compound & symmetry & case & experimental value & method & remark & result \\
\hline
Ti$_{3}$Ru & Fm$\bar{3}$m & Ta incorporated on the Ti sublattice (next to 4 Ru and 4 Ti), 1-in-24 replacement & - & r2SCAN+rVV10 & - & substitutional energy 0.26 eV \\
Pb$_{3}$TeO$_{4}$I$_{2}$ & Amm2 & (010) slab, film 11.4 angstroms in thickness & - & DFT (r2SCAN) & - & EA 4.23 eV \\
YAuBi2 & P4/mmm & neutral Au vacancy, 32-atom cell, from the pure elements & - & vdW-DF2 & doubtful: it includes the strain energy of another functional's geometry & E$_{f}$ -0.02 eV \\
Mg$_{4}$In$_{2}$N & I4$_{1}$/amd & (110) slab, film 6.2 angstroms in thickness & - & HISS & - & calculated band gap 0.00 eV \\
Ca$_{4}$NiO$_{6}$ & R$\bar{3}$c & Se incorporated on the O sublattice, 1-in-24 replacement & - & LDA+U & - & total magnetic moment per cell 4 μB; highest spin magnetic moment among all atomic sites 1.528 μB \\
Y$_{4}$Zn$_{3}$Al & Pmmm & neutral Y vacancy (next to 2 Al and 6 Zn), 32-atom cell, chemical potentials of the pure elements & - & hybrid DFT (HSE06) & doubtful: it includes the strain energy of another functional's geometry & E$_{f}$ 2.00 eV \\
Hf$_{5}$Si$_{4}$ & P4$_{1}$2$_{1}$2 & Sb incorporated on the Si sublattice (site 1 of 2), 1-in-16 replacement & - & HISS & - & electronic DOS in a window of about ±0.4 eV centered on the Fermi energy 0.383 states/eV per atom \\
Ca2ZnGa4Al3 & P-4m2 & neutral Ga interstitial, 30-atom cell & - & vdW-DF-cx & - & electronic DOS in a window of about ±0.4 eV centered on the Fermi energy 0.275 states/eV per atom \\
YTlP$_{2}$Se$_{6}$ & P2$_{1}$ & - & a = 6.767, b = 7.544, c = 10.218 Å (single crystal, single-crystal X-ray diffraction, on the paper's own axes) & DFT (r2SCAN) & - & cell parameter a 6.814 Å; cell parameter along the b axis 7.610 Å; unit-cell parameter c 10.38 Å \\
TiNb$_{5}$Al$_{2}$C$_{4}$ & P$\bar{3}$m1 & neutral antisite Ti on the Al sublattice, 48-site supercell & - & hybrid DFT (HSE06) & - & electronic DOS in a window of about ±0.4 eV centered on the Fermi energy 0.269 states/eV per atom \\
Hf$_{2}$Ge & I4/mcm & La incorporated on the Hf sublattice, 1-in-16 replacement & - & DFT (PBEsol) & - & substitutional energy 1.62 eV \\
Ag2Ga2STe3 & C2 & - & - & PET-OMAD-S (machine-learned potential) & - & formation energy per atom -0.27 eV/atom \\
Hf$_{2}$ZrIr$_{9}$ & P4/mmm & - & - & hybrid DFT (HSE06) & - & electronic DOS in a window of about ±0.4 eV centered on the Fermi energy 0.506 states/eV per atom; isotropic shear modulus μ (Hill approximation) 189.6 GPa; E$_{Hill}$ 471.5 GPa; elastic stiffness constant C$_{11}$ 483.3 GPa; elastic stiffness constant C$_{12}$ 219.9 GPa; elastic stiffness constant C$_{13}$ 215.3 GPa \\
HfCoSi & Pnma & - & - & MS-PBEl & - & electronic DOS in a window of about ±0.4 eV centered on the Fermi energy 0.649 states/eV per atom \\
GdCuGa$_{3}$ & I4mm & (100) slab, film 8.2 angstroms in thickness & - & DFT (r2SCAN) & - & electronic DOS in a window of about ±0.2 eV centered on the Fermi energy 0.473 states/eV per atom; spin polarization around the Fermi energy -16.15 %; highest spin magnetic moment among all atomic sites 6.868 μB \\
HfZrW4O16 & C2/m & - & - & rev-vdW-DF2 & - & average volume per atom 16.3 Å^3/atom \\